First-principles data

Compound; Symmetry; Case; observed; Method; Calculated electronic band gap [eV]
In₂Te₅(I); Cc; -; -; revPBE0; 2.06
LaNi2P2; I4/mmm; +1% biaxial strain in the (001) plane; unstrained LaNi2P2 (I4/mmm): band gap = 0 eV (metallic, no gap); HSE06; 0.00
MoCl6; P-31m; at 1.5 GPa; -; PBE0; 2.50
Ge1 O6 Si1 Sn1; P312; (0001)-plane biaxial strain: -4.5%; -; DD-r²SCANH; 6.51
Ca1 Cd2 Rb2 Te4; C2/m; -; -; evGW0@PBEsol; 2.37
Al5 As2 Ga2 Sb5; R3m; -1.2% strain applied along the [0001] axis; -; HSE06; 0.99
Au1 Cl1 Cs3 I2 K1; Pm; constrained to the Cs₃RbAuI₂Cl lattice; -; AK13; 5.25
Nb1 P1 Si1; P4/nmm; under +4.5% shear between [001] and [110]; -; AM05; 0.00